First-principles data

crystal & space group & case & experiment & method & remark & volume [Å³/atom] \\
\hline
CsGeI$_{3}$ & P4/mbm, No. 127 & - & CsGeI3 (R3m): volume = 42.79 Å³/atom (293 K, diffraction) & r²SCAN & doubtful: differences from other cells or methods may come from unequal k-meshes, smearings or other settings & 42 \\
CsCl-type NiAl & - & at p = 3 GPa & NiAl (Pm-3m) at ambient pressure: volume = 11.96 Å³/atom (diffraction) & BLYP & - & 12 \\
Hf$_{3}$CrN$_{4}$ & C2/m, No. 12 & - & - & MACE-MPA-0 (machine-learned potential) & - & 11 \\
cubic Sr2FeMoO6 & - & at 4.5 gigapascals & Sr2FeMoO6 (I4/mmm) at ambient pressure: volume = 12.28 Å³/atom (diffraction) & PET-OMat-S (machine-learned potential) & - & 12 \\